Computed values

RuTi₃Zr₂N₆ in C2/m, (010)-oriented surface, 4.6 Å film by r2SCAN+D3(BJ) => calculated E_gap 0.0 eV
Zn₂HgCdS₄ in Pm, neutral cadmium on the zinc site (site 2 of 2), 32-atom cell, from the pure elements by DFT (PBEsol) => energy of formation 0.3 eV
V₂ZnMg₂O₈ in C2/m by PET-OMAD-S+D3(BJ) (machine-learned potential) => compression modulus 129 GPa
ZrW2MoSe3S5 in Pm by rev-vdW-DF2 (remark: doubtful) => extinction coefficient at 589 nm 0.720
Pd₄La₂As₃P in P4̄m2, neutral palladium vacancy defect (site 3 of 3), 40-atom cell by r2SCAN+D3(BJ)-ATM => density of states within about 0.4 eV of the Fermi energy 0.403 states/eV per atom
Bi₄SiGeO₁₀ in Cm by MACE-MPA-0 (machine-learned potential) => V/N 15 Å³/atom
Cu3Si in C2/m, neutral Si vacancy, 32-atom cell by HSE03 => density of states within about 0.4 eV of the Fermi energy 0.237 states/eV per atom
L12 Pt₃Co by DFT (r2SCAN) => density of states within about 0.4 eV of the Fermi energy 0.784 states/eV per atom, spin polarisation in the vicinity of the Fermi level -20.13 %, largest local spin magnetic moment μ_spin 2.221 μB [experiment: ordered moment 1.64 μB (for Co, polarized neutron diffraction)]
Sr₂NH in P3̄m1 by DFT (PBEsol) => V/N 19 Å³/atom
NiRhLaP₂ in P4/nmm by hybrid DFT (HSE06) => calculated E_gap 0.0 eV
CuBa₂GeSi₂ in Fmmm, neutral germanium vacancy defect, 24-atom cell, from the pure elements by hybrid DFT (HSE06) (remark: doubtful: it includes the strain energy of another functional's geometry) => energy of formation 2.4 eV
HgP₂ in Pna2₁ by GAM (remark: doubtful: it includes the strain energy of another functional's geometry) => formation energy from the elements 0.2 eV atom⁻¹